Computed values

Bi2ZnB2O7 (space group Pba2) by BEEF-vdW → calculated least direct gap 2.79 eV
rock-salt CaO by revPBE (remark: without LO-TO splitting) → highest zone-center phonon 240 cm⁻¹; vs measured: highest zone-centre phonon = 295 cm⁻¹ (infrared dielectric response)
CdCl2-type MnCl2 by B3LYP (remark: it relaxed far from the starting structure) → spin moment of Mn 4.50 μB
LiV3O8 (space group P21/m) by HSE06+D3 → volume 10.8 Å³ per atom; vs measured: volume = 11.48 Å³/atom (diffraction)
Ba2YInSe5 (space group Cmc21) by PBE0 → calculated least direct gap 2.76 eV; vs measured: band gap = 2.31 eV (powder, diffuse reflectance)
B33 ZrNi (space group Cmcm) by PBE0 → volume 16.4 Å³ per atom; vs measured: volume = 16.65 Å³/atom (diffraction)
MnV2O4 (space group Fd-3m) by r2SCAN+rVV10 → magnetic moment 0.43 μB per atom; vs measured: saturation moment per atom = 0.3 μB (spinel, 4.2 K)
post-perovskite CaPtO3 by revPBE+D3 → volume 11.5 Å³ per atom; vs measured: volume = 11.40 Å³/atom (diffraction)
PtPb (space group P63/mmc) by BEEF-vdW, with its ensemble's spread → formation energy -0.20 eV per atom; vs measured: formation enthalpy = -69 kJ/mol (give or take 0.034, by direct synthesis calorimetry)
Ca3Fe2Si3O12 garnet by HSE06+D3 → volume 10.7 Å³ per atom; vs measured: volume = 10.97 Å³/atom (293 K, diffraction)
Cs2In2(Te4O10)(TeO3)2 (space group P-1), with r2SCAN cell and atomic positions by G0W0 from r2SCAN → calculated band gap 5.24 eV
Tl2SnS3 (space group C2/m) by DFT (r2SCAN) → formation energy -0.50 eV per atom
anti-CdI2-type Ta2C by optB88-vdW → formation energy -0.62 eV per atom; vs measured: formation enthalpy = -213.4 kJ/mol (hexagonal, 298 K)
zinc-blende ZnS (space group F-43m), on the r2SCAN+rVV10 structure by DFT (r2SCAN) (remark: of the electrons alone, at long wavelengths) → refractive index 2.33, birefringence 0.000; vs measured: refractive index = 2.3 (zincblende); ZnS (wurtzite, P63mc): size of the birefringence = 0.004 (single crystal, at 1400 nm)
monoclinic LaPO4 by DFT (LDA) → static dielectric constant 12.0; vs measured: static permittivity = 11.1 (ceramic, at microwave frequency)
Ni3Sn4 (space group C2/m) by PBE+D3 → lattice constant a 12.152 Å, lattice constant b 4.048 Å, lattice constant c 5.216 Å, cell angle β 105.29 degrees; vs measured: a = 12.214, b = 4.06, c = 5.219 Å (diffraction, on the paper's own axes)
delafossite PdCrO2 by vdW-DF2 → lattice constant a 3.014 Å, lattice constant c 18.653 Å; vs measured: a = 2.923, c = 18.093 Å (delafossite, 300 K, hexagonal setting, synchrotron X-ray powder diffraction)
inverse spinel MgIn2S4 (space group Imma) by hybrid DFT (HSE06) → formation energy -0.95 eV per atom
α-MoSi2 by r2SCAN+rVV10 → cohesive energy 5.71 eV per atom
KBO2 (space group R-3c) by optB86b-vdW → formation energy -2.43 eV per atom; vs measured: formation enthalpy = -994.96 kJ/mol (298 K)
Cu3Mg(OH)6Cl2 (space group P-3m1) by r2SCANh → spin moment of Cu 0.74 μB
russellite Bi2WO6, with r2SCAN cell and atomic positions by r2SCAN with independent particles and HSE06's gap, where absorption reaches 1 per μm → calculated optical gap 3.99 eV
scheelite HfGeO4 by DFT (LDA) → bulk modulus 250 GPa; vs measured: bulk modulus = 242 GPa (high-pressure angle-dispersive powder X-ray diffraction)
A15 Ti3Ir by LAK → volume 16.2 Å³ per atom; vs measured: volume = 15.71 Å³/atom (diffraction)